When NaRuPb₂O₆ [R3, #146] is calculated with r2SCAN (remark: without LO-TO splitting), the highest-frequency Γ mode without LO–TO splitting is 604 cm-1.

When hexagonal GaN (+4.5% shear deformation between [11̄00] and [112̄0]) is calculated with PBEsol+D4 (remark: without LO-TO splitting), the highest-frequency Γ mode without LO–TO splitting is 693 cm-1. In experiments on unstrained GaN (P63mc), the highest zone-centre phonon is 692 cm⁻¹ (300 K, inelastic x-ray scattering).

When Ba₃NiO₄ [R3̄c, #167] (uniaxially strained by +2.4% along [112̄0]) is calculated with HSE06 (remark: without LO-TO splitting), the highest-frequency Γ mode without LO–TO splitting is 670 cm-1.

When SnZnTe₂ [P3m1, #156] is calculated with LDA (remark: without LO-TO splitting), the highest-frequency Γ mode without LO–TO splitting is 217 cm-1.

We ran PBEsol on Pd₂CuIn [P4/mmm, #123] (remark: without LO-TO splitting) and found that its highest-frequency Γ mode without LO–TO splitting is 212 cm-1.

When SrPdCuGe₂ [I4̄m2, #119] (at 8 GPa) is calculated with r2SCAN (remark: without LO-TO splitting), the highest-frequency Γ mode without LO–TO splitting is 236 cm-1.

We ran MACE-MPA-0 (machine-learned potential) on SmSb₂O₄Br [P4/mmm, #123] (remark: without LO-TO splitting) and found that its highest-frequency Γ mode without LO–TO splitting is 522 cm-1.

When A15 V₃Au is calculated with PET-MAD-S 1.6 (machine-learned potential) (remark: without LO-TO splitting), the highest-frequency Γ mode without LO–TO splitting is 250 cm-1.

When BaHfAs2O8 [C2/m] is calculated with r2SCAN+D3(BJ)-ATM (remark: without LO-TO splitting), the highest-frequency Γ mode without LO–TO splitting is 961 cm-1.

We ran rVV10 on In₂TeS₄ [C2/m, #12] (-2.25% biaxial (001) strain at constant perpendicular cell length) (remark: without LO-TO splitting) and found that its highest-frequency Γ mode without LO–TO splitting is 332 cm-1.

We ran PBEsol on RbLuO₂ [P6₃/mmc, #194] (remark: without LO-TO splitting) and found that its highest-frequency Γ mode without LO–TO splitting is 489 cm-1.

When Mg3CuAg2 [P4/mmm] is calculated with PET-MAD-S 1.6 (machine-learned potential) (remark: without LO-TO splitting), the highest-frequency Γ mode without LO–TO splitting is 272 cm-1.

When ScAlO3 [Pm-3m] is calculated with SevenNet-l3i5 (machine-learned potential) (remark: without LO-TO splitting), the highest-frequency Γ mode without LO–TO splitting is 816 cm-1.

When Ta₄Mo₃ [I4/mmm, #139] is calculated with HSE06 (remark: without LO-TO splitting), the highest-frequency Γ mode without LO–TO splitting is 250 cm-1.

When BaPtSb2 [P2/m] is calculated with MACE-MPA-0 (machine-learned potential) (remark: without LO-TO splitting), the highest-frequency Γ mode without LO–TO splitting is 172 cm-1.

We ran PET-MAD-S 1.6 (machine-learned potential) on MgZr₃ [I4/mmm, #139] (-1.5% (001) biaxial strain) (remark: without LO-TO splitting) and found that its highest-frequency Γ mode without LO–TO splitting is 251 cm-1.